According to LDA, orthorhombic UPt(001) (No. 63) (t$_{film}$ = 4.0 Å) has a magnetic moment per atom of 1.0 μB per atom. At the r2SCAN level, Pd substituting for Zn in chalcopyrite ZnGeP2 (I-42d) (1 in 8) shows an a-axis lattice constant of 5.440 Å, a c-axis lattice parameter of 10.75 Å, a ⟨d$_{NN}$⟩ (dopant site, 4-fold coordination) of 2.331 Å and a relative variation of the volume per atom of -0.125 %. At the PBEsol level, tetragonal In$_{4}$Sn (No. 125) shows a density of states N(E) averaged over approximately E$_{F}$ ± 0.2 eV of 0.493 states/eV per atom. At the PBEsol level, Sc incorporated on the Sn sublattice in orthorhombic Sr$_{2}$SnO$_{4}$ (No. 64) (25% Sc doping) shows a net spin magnetization integrated over the cell of 1 μ_B and a largest atomic spin magnetic moment of 0.192 μ_B. According to r2SCAN, tetragonal CdZn$_{4}$S$_{4}$Se(100) (No. 119) (t$_{film}$ = 5.8 Å) has a surface energy per unit area of 0.5 J m⁻². At the LDA level, Pb substituting for Ag in K2AgCuTe2 (P-6m2) (1 in 4) (remark: doubtful: the moment doesn't fit the electron count, so bands are partly filled on this k-mesh) shows a net spin magnetization integrated over the cell of 0.552 μ_B and a largest atomic spin magnetic moment of 0.307 μ_B. According to rVV10, a neutral native S interstitial in trigonal ordered PtS$_{0.8}$Se$_{1.2}$ (No. 164) (45-atom simulation cell) has a density of states N(E) averaged over approximately E$_{F}$ ± 0.4 eV of 0.246 states/eV per atom. According to HISS, Co incorporated on the Pd sublattice (next to 6 Au, 2 Cr and 4 Pd) in monoclinic CrPd$_{3}$Au$_{2}$ (No. 10) (1-in-12 replacement) has a density of states N(E) averaged over approximately E$_{F}$ ± 0.4 eV of 0.239 states/eV per atom, an electron spin polarization in an energy window around E$_{F}$ of -5.15 %, a net spin magnetization integrated over the cell of 2.882 μ_B and a largest atomic spin magnetic moment of 3.716 μ_B. At the PBEsol level, a neutral vacant Se site (site 2 of 3) in monoclinic ordered PbSe$_{0.75}$Te$_{0.25}$ (No. 12) (32-atom host supercell, chemical potentials taken from the elemental phases) shows a formation enthalpy of 2.2 eV. According to M08-HX, orthorhombic K$_{2}$SiP$_{2}$ (No. 72) has a calculated largest energy gap near the Fermi level of 3.730 eV and a calculated E$_{LUMO}$ − E$_{HOMO}$ of 3.730 eV. At the r2SCAN level, Fe incorporated on the vanadium sublattice (site 1 of 3) in trigonal TiTa$_{2}$V$_{3}$C$_{3}$ (No. 156) (1-in-12 replacement) shows a substitutional energy of 1.5 eV. According to r2SCAN, rhombohedral Ga$_{4}$BP$_{4}$Sb(11$\bar{2}$0) (No. 160) (t$_{film}$ = 7.6 Å) has a conduction band minimum below the vacuum level of 4.3 eV. At the r2SCAN+D3(BJ)-ATM level, the (100) surface of Rb2VCl3F (Immm) (6.3 Å film) (remark: not the ground state) shows a conduction band minimum below the vacuum level of 1.6 eV. At the OFR2 level, Nb incorporated on the Ti sublattice in tetragonal TiV$_{2}$Sn (No. 131) (12.5% Nb doping) (remark: doubtful: the cells may differ in a second way, such as a distortion that only some of them made, so their differences needn't come from the stated change) shows a density of states N(E) averaged over approximately E$_{F}$ ± 0.4 eV of 1.340 states/eV per atom. According to PBEsol, orthorhombic CoPd$_{2}$Ni$_{5}$(001) (No. 71) (t$_{film}$ = 15.0 Å) has a surface energy per unit area of 2.4 J m⁻². According to PET-OMAD-S (machine-learned potential), Ti4Nb2Mo (P-1) (remark: without LO-TO splitting) has a highest Γ-point phonon frequency of 226 cm^-1. At the LDA level, tetragonal CoPd$_{3}$ (No. 123) shows a density of states N(E) averaged over approximately E$_{F}$ ± 0.2 eV of 1.112 states/eV per atom, a mean Fermi speed of 3.352 10⁵ m/s, an electron spin polarization in an energy window around E$_{F}$ of -49.93 % and a largest atomic spin magnetic moment of 1.963 μ_B. Measurements on CoPd3 (alloy, Fm-3m) find an ordered moment of 2 μB (for Co, neutron diffuse scattering). According to r2SCAN, Hf10Pd5Pt (Cmmm) (close pair) has a shortest Pt···Pt pair distance d$_{min}$ of 3.273 Å. According to r2SCAN, Pu2O2S (P-3m1) has a largest atomic spin magnetic moment of 4.928 μ_B. At the r2SCAN level, CsCNSe (Pnma) (remark: doubtful) shows a m$_{h}$* (harmonic average over directions) of 2.783 m0. According to mBEEF, orthorhombic La$_{3}$In$_{2}$(010) (No. 71) (t$_{film}$ = 7.4 Å) (remark: doubtful: it includes the strain energy of another functional's geometry) has a surface energy per unit area of 0.9 J m⁻². According to HSE06, a neutral vacant Se site in orthorhombic Cs$_{2}$SeS$_{2}$ (No. 36) (40-atom host supercell, chemical potentials taken from the elemental phases) (remark: doubtful: it includes the strain energy of another functional's geometry) has a formation enthalpy of 0.8 eV. According to PBEsol, tetragonal Pd$_{5}$CuSe$_{8}$ (No. 119) has a density of states N(E) averaged over approximately E$_{F}$ ± 0.4 eV of 0.494 states/eV per atom. At the LDA level, rhombohedral ordered Zr$_{0.375}$Ti$_{0.625}$N (No. 166) shows a density of states N(E) averaged over approximately E$_{F}$ ± 0.4 eV of 0.392 states/eV per atom.